Computed values

## AuPTe (Cm, #8), uniaxial strain ∥ [010]: +2.4%
PET-OMat-S (machine-learned potential) results
remark: doubtful: it relaxed to a cell whose proportions differ from the given one's by over 8%
cell volume per atom: 24.6 Å³/atom

## Pb6SSe4Te (P3m1), +2.4% biaxial strain in the (0001) plane
SevenNet-0 (machine-learned potential) results
cell volume per atom: 31.0 Å³/atom

## ilmenite NiTiO3 (R-3), at 8 GPa
rigid-ion Morse (force field) results
cell volume per atom: 10.0 Å³/atom
measured: NiTiO3 (R-3) at ambient pressure: volume 10.08 Å³/atom (diffraction)

## CsKMg2BiSb (Aem2)
r²SCAN results
cell volume per atom: 36.0 Å³/atom

## brownmillerite barium indate, +1% (001) biaxial strain
PET-OMat-S (machine-learned potential) results
cell volume per atom: 17.9 Å³/atom
measured: unstrained Ba2In2O5 (Ima2): volume 16.97 Å³/atom (diffraction)

## Pb4CdS3Se2 (I4/mmm, #139)
HSE06 results
cell volume per atom: 27.0 Å³/atom

## Rh2SiAs (Pmc21)
PBEsol results
cell volume per atom: 14.5 Å³/atom

## Ba2In5Al3 (P-4m2)
r²SCAN results
cell volume per atom: 27.5 Å³/atom

## Sr3TiFe2O9 (P4/mmm, #123), uniaxial strain ∥ [110]: +0.8%
r²SCAN results
cell volume per atom: 11.6 Å³/atom

## MgTiCdGa (Pmmm, #47), -0.5% (010) biaxial strain
LDA results
cell volume per atom: 16.8 Å³/atom

## WSe2 (P-6m2), +3% biaxial strain in the (0001) plane
r2SCAN+rVV10 results
cell volume per atom: 22.3 Å³/atom
measured: unstrained WSe2 (P63/mmc): volume 20.26 Å³/atom (diffraction)

## FeCo5Ga4 (P4/mmm), +0.8% biaxial strain in the (100) plane
PBEsol results
cell volume per atom: 11.5 Å³/atom

## infinite-layer CaFeO2 (P4/mmm, #123)
PBEsol results
cell volume per atom: 11.3 Å³/atom
measured: volume 12.69 Å³/atom (diffraction)

## Mn2Pt3Ni3 (Cm, #8)
PBEsol results
remark: not the ground state
cell volume per atom: 12.8 Å³/atom

## ordered Mg0.5Cd0.5In2Se4 (R3m, #160)
PET-OMat-S (machine-learned potential) results
cell volume per atom: 27.4 Å³/atom

## Ti5ZnSi2 (I4/mmm, #139)
PBEsol results
cell volume per atom: 14.8 Å³/atom

## ordered In0.8Ga0.2N (I-4, #82)
r²SCAN results
cell volume per atom: 14.7 Å³/atom

## laitakarite (Bi4Se3), -2% (10-10) biaxial strain
GFN1-xTB (tight binding) results
cell volume per atom: 27.1 Å³/atom
measured: unstrained Bi4Se3 (R-3m): volume 30.08 Å³/atom (diffraction)

## HfRh6Au2 (Immm)
PET-MAD-S 1.6 (machine-learned potential) results
cell volume per atom: 15.1 Å³/atom

## CeFe2In3 (P6/mmm)
PET-OMat-S (machine-learned potential) results
cell volume per atom: 21.4 Å³/atom

## FeMn2Te4 (C2/m, #12)
PET-OMat-S (machine-learned potential) results
cell volume per atom: 23.1 Å³/atom

## Ta11W (Cmmm), +1.5% biaxial strain in the (001) plane
r²SCAN results
cell volume per atom: 18.1 Å³/atom

## Ca2Ag7AuP4 (Pm, #6), -2.4% (001) biaxial strain
r²SCAN results
cell volume per atom: 18.2 Å³/atom

## Sn2GeTe3 (Immm, #71)
SOGGA results
cell volume per atom: 28.7 Å³/atom